Pb4SSe3 (Pmm2), started as Pmm2 by rev-vdW-DF2 → average volume per atom 28.7 Å^3/atom
Cu$_{2}$Au (I4/mmm, no. 139), -1% uniaxial strain along [110] by PBEsol → density of states N(E) averaged over approximately E$_{F}$ ± 0.2 eV 0.302 states/eV per atom, mean Fermi speed 10.31 10⁵ m/s, elastic strain energy 0.484 meV atom⁻¹, uniaxial normal stress (compression negative) -1.153 GPa
Ni$_{4}$CoSi$_{10}$ (I4/mmm, no. 139), -1% biaxial strain in the (001) plane by PBE → density of states N(E) averaged over approximately E$_{F}$ ± 0.4 eV 0.250 states/eV per atom, elastic strain energy 1.122 meV atom⁻¹, direction-averaged in-plane stress σ$_{ip}$ (positive for tension) -1.129 GPa
TiZrN$_{2}$ (R$\bar{3}$m, no. 166), at 10 GPa by PBE → a-axis lattice constant 3.102 angstrom, cell parameter along the c axis 15.12 angstrom, density ρ 6.609 g/cm3, avg. NN distance r$_{NN}$ 2.165 angstrom, minimum distance from Ti to its nearest neighbors 2.140 angstrom, longest Ti–X distance (X = first-shell neighbor) 2.140 angstrom
WGeSi (I4mm), +1.5% biaxial strain in the (001) plane by SevenNet-l3i5 (machine-learned potential) → elastic strain energy 9.570 meV atom⁻¹, direction-averaged in-plane stress σ$_{ip}$ (positive for tension) 6.801 GPa
PdAs$_{6}$H$_{12}$O$_{4}$ (C2/m, no. 12) by rev-vdW-DF2 (remark: doubtful: two programs disagree under rev-vdW-DF2) → average volume per atom 14.4 Å^3/atom
Hg$_{2}$SSe (P3m1, no. 156), +1% biaxial strain in the (0001) plane by PBE → average volume per atom 29.1 Å^3/atom
Zr$_{4}$WC$_{5}$ (R$\bar{3}$m, no. 166) by SevenNet-0 (machine-learned potential) → average volume per atom 12.5 Å^3/atom
SiGe$_{3}$C$_{4}$ (P$\bar{4}$3m, no. 215), +3% biaxial strain in the (111) plane, other dimensions held by PBEsol → elastic strain energy 31.09 meV atom⁻¹, direction-averaged in-plane stress σ$_{ip}$ (positive for tension) 13.60 GPa
hafnium monocarbide (P6$_{3}$/mmc, no. 194) by PBE → E$_{f}$ -0.75 eV per atom [experimental value: HfC (fcc, Fm-3m): formation enthalpy -209.7 kJ/mol]
TaGaCaSrO$_{6}$ (I$\bar{4}$, no. 82), +3.6% biaxial strain in the (001) plane by r2SCAN (remark: doubtful) → conduction-band effective mass 3.65 m_e
CoSi (Fm-3m) by PBEsol → density of states N(E) averaged over approximately E$_{F}$ ± 0.2 eV 0.732 states/eV per atom, mean Fermi speed 4.416 10⁵ m/s, ΔE relative to P213 762.0 meV atom⁻¹
gallium(III) nitride (P6$_{3}$/mmc, no. 194), started as P63/mmc by PBE (remark: without LO-TO splitting) → highest-frequency Γ mode without LO–TO splitting 636 cm-1 [experimental value: GaN (F-43m): highest zone-centre phonon 552 cm⁻¹]
ZrSnS2Se2 (Pm) by rev-vdW-DF2 → E$_{f}$ -0.89 eV per atom
Sn$_{6}$GeSi$_{3}$ (Cm, no. 8) by r2SCAN → average volume per atom 28.8 Å^3/atom
AlScGaInO$_{6}$ (Cm, no. 8) by PBEsol → minimum distance from O to its nearest neighbors 1.800 angstrom, longest O–X distance (X = first-shell neighbor) 2.132 angstrom
ReSSe (P-6m2) by PBE+D3(BJ) → lowest zone-center optical phonon frequency (negative if imaginary) 29.19 cm-1
ruthenium diselenide (P6$_{3}$/mmc, no. 194) by PBE+D3(BJ) → density ρ 7.335 g/cm3, avg. NN distance r$_{NN}$ 2.491 angstrom, a-axis lattice constant 3.405 angstrom, cell parameter along the c axis 11.68 angstrom, shortest Ru nearest-neighbor distance 2.491 angstrom [experimental value: RuSe2 (pyrite, Pa-3): density 8.25 g/cm³]
RuTaS$_{4}$ (P2$_{1}$/c, no. 14), at 15 GPa by LDA → density of states N(E) averaged over approximately E$_{F}$ ± 0.4 eV 0.457 states/eV per atom
GeZnSSe (Pmm2) by PBE → E$_{f}$ -0.36 eV per atom
HfNb3O8 (Cm) by PBEsol → d$_{avg}$ (Nb site to first-shell neighbours) 2.036 angstrom
WSiC$_{2}$ (P6$_{3}$mc, no. 186) by SevenNet-0 (machine-learned potential) → c$_{44}$ 35.19 GPa, Poisson's ratio (Voigt–Reuss–Hill average) 0.391, longitudinal wave velocity of the polycrystalline aggregate 5.984 km s⁻¹, aggregate shear-wave velocity V$_{S}$ 2.528 km s⁻¹, θ$_{D}$ from elastic constants 376.1 K
W$_{2}$SSe$_{3}$, two-dimensional crystal, +3% uniaxial strain in its plane, at right angles to a shortest lattice vector, other dimensions held by r2SCAN → calculated band gap 1.48 eV
w-boron nitride, -0.8% uniaxial strain along [11-20] by GW (G0W0 from PBE) → calculated band gap 6.69 eV [experimental value: unstrained BN (hexagonal, P63/mmc): band gap 6.4 eV (approximate)]